When beta-gallium mononitride is calculated with PBE, the mean atomic volume is 11.8 A^3/atom. Experimentally, GaN (P63mc) has a volume of 11.52 Å³/atom (diffraction).

We ran BLYP on a (11$\bar{2}$0) slab of germanium(II) sulfide in R3m (film 11.3 angstroms in thickness) (remark: doubtful: it includes the strain energy of another functional's geometry) and found that its surface energy is -0.15 J m-2.

We ran PBEsol on a (11$\bar{2}$0) slab of FePtNi in P3m1 (film 6.6 angstroms in thickness) and found that its ⟨d$_{NN}$⟩ is 2.427 Å, its height difference between the highest and lowest nuclei in the film is 5.286 Å and its min. internuclear distance is 2.340 Å.

When an atomically thin sheet of LaYGeI$_{2}$ in R3m (2 ML) is calculated with SevenNet-0+D3(BJ) (machine-learned potential), the energy of cleavage is 0.19 J m-2.

When a (100) slab of Fe$_{2}$CoNi in Pmma (film 5.3 angstroms in thickness) is calculated with MEAM (force field), the surface energy is 2.23 J m-2.

When substitutional S on the Sb site ($\mathrm{S_{Sb}}$) in Al$_{3}$SbAs$_{2}$ in Imm2 (1/5 substitution) is calculated with PBEsol, the substitutional energy is -0.53 eV.

When Pb substituting for Ti (next to 6 Si, 2 Ti and 4 W) in Ti2WMoSi4 in Pmm2 (1 in 8) is calculated with MS2, the DOS near E$_{F}$ (about ±0.4 eV) is 0.472 states/eV per atom.

We ran LDA on an atomically thin sheet of cadmium dichloride in R$\bar{3}$m (1L) and found that its calculated E$_{g}$^dir is 3.714 eV. When bulk CdCl2 (R-3m) is measured, the band gap is 6.4 eV (single crystal, near-normal-incidence reflectance).

When a (110) slab of BeCo in Pm$\bar{3}$m (film 10.9 angstroms in thickness) is calculated with rSCAN, the DOS near E$_{F}$ (about ±0.2 eV) is 0.838 states/eV per atom, the spin polarisation in the vicinity of the Fermi level is -34.93 % and the largest local magnetic moment (spin contribution) is 1.427 Bohr magnetons.

When a (11$\bar{2}$0) slab of ScAlN$_{2}$ in P3m1 (film 6.7 angstroms in thickness) is calculated with PBEsol, the ⟨d$_{NN}$⟩ is 1.889 Å, the height difference between the highest and lowest nuclei in the film is 5.226 Å and the min. internuclear distance is 1.814 Å.

When Ag$_{4}$Mg$_{2}$Ge$_{2}$Te$_{5}$S$_{3}$ in P1 is calculated with PET-MAD-S 1.6+D3(BJ) (machine-learned potential), the incompressibility is 37 GPa.

We ran PBE on a (110) slab of WNi$_{4}$ in I4/m (film 8.0 angstroms in thickness) and found that its DOS near E$_{F}$ (about ±0.2 eV) is 1.160 states/eV per atom.